| Compound | Space group | System | Theory | Remark | Result | experiment |
|---|---|---|---|---|---|---|
| Hg₂Mg₂S₃Se | R3m, No. 160 | -3% biaxial strain in the (11-20) plane, other dimensions held | LDA | - | calculated E_g^dir 0.312 eV | - |
| BeNaP | P4/nmm, No. 129 | - | r²SCANh | - | V/N 15.6 Å^3/atom | - |
| Hf5TiSn2 | I4/mmm | - | r²SCAN | - | formation energy from the elements -0.26 eV/atom | - |
| Cl₄Cs₂Mg | I4/mmm, No. 139 | - | HSE06 | - | calculated E_g^dir 6.343 eV | - |
| perovskite CaH₃Rb | - | - | r²SCAN | - | V/N 18.4 Å^3/atom | volume = 18.80 Å³/atom (diffraction) |
| ordered Si₀.₅Ge₀.₅ | R3̄m, No. 166 | - | PBEsol on HSE06 bands + SOC | doubtful | hole mobility μ_h at 300 K (averaged over directions) 3622 cm²/(V s); hole mobility perpendicular to the c axis at 300 K 4963 cm²/(V s); μ_h (∥ c, 300 K) 940.8 cm²/(V s); average hole drift mobility in the plane of strain at 300 K 4963 cm²/(V s); 300 K hole mobility in the direction normal to the strained plane 940.8 cm²/(V s) | - |
| HfSSe₃Sn | Cm, No. 8 | - | r²SCAN0+SOC | - | calculated E_g^dir 2.601 eV | - |
| HfIn₂N₂ | R3̄m, No. 166 | - | HSE06+D3(BJ) | - | elastic constant C44 11.17 GPa; Hill-averaged Poisson ratio 0.304 | - |